Simulation summary

Formula  Space group  System  Method  Result  expt.
cobalt(II) selenide  Cmcm, no. 63  -  DFT (PBE)  N(E) within ~0.4 eV of E_F 0.930 states/eV per atom; maximum spin magnetic moment on a single atom 0.766 μ_B  -
GePbS₄  Cmmm, no. 65  -  DFT (PBE)  ρ 4.729 g/cm3; avg. NN distance r_NN 2.485 Å; a-axis length 8.587 Å; cell length b 8.799 Å; lattice parameter c 3.793 Å; S-site bond distance averaged over the first neighbor shell 2.663 Å  -
SnGe2SiO8  C2  +3% biaxial strain in the (100) plane  DFT (PBEsol)  E_strained − E_unstrained 2.316 meV per atom; mean in-plane stress σ_∥ (positive = tensile) 1.087 GPa  -
S₂Se₂SnW  -  two-dimensional structure  optB86b-vdW  theoretical energy band gap 0.00 eV  -
hcp copper  -  (0001) plane strained biaxially by +0.8%  PBE+D3(BJ)  atomic volume 11.5 A^3/atom  unstrained Cu (Fm-3m): volume = 11.60 Å³/atom (diffraction)
ZrSi5N8  I-4  +1.5% biaxial strain in the (001) plane, other dimensions held  GFN1-xTB (tight binding)  E_strained − E_unstrained 6.505 meV per atom; mean in-plane stress σ_∥ (positive = tensile) 6.110 GPa  -
AsCd₂I  R3m, no. 160  -  PBE+D3(BJ)  theoretical energy band gap 0.00 eV  -
TaNbW2  C2/m  C2/m order with 44% unlike pairs  revPBE  N(E) within ~0.4 eV of E_F 0.717 states/eV per atom  -
PbZnS2  P3m1  -  DFT (PBE)  E_form -0.53 eV/atom  -
Pb₃Se₂Te  C2/m, no. 12  (001) plane strained biaxially by +2%  GFN1-xTB (tight binding)  E_strained − E_unstrained 7.686 meV per atom; mean in-plane stress σ_∥ (positive = tensile) 2.252 GPa  -
molybdenum rhenium sulfide (Mo₃ReS₈)  P6̄m2, no. 187  strained +4.5% in shear between [11̄00] and [112̄0]  PBE+D3(BJ)  N(E) within ~0.4 eV of E_F 0.259 states/eV per atom; E_strained − E_unstrained 8.305 meV per atom; shear stress 3.326 GPa  -
Mo₄Se₅Te₃  P3m1, no. 156  -  PBE+D3(BJ)  atomic volume 21.3 A^3/atom  -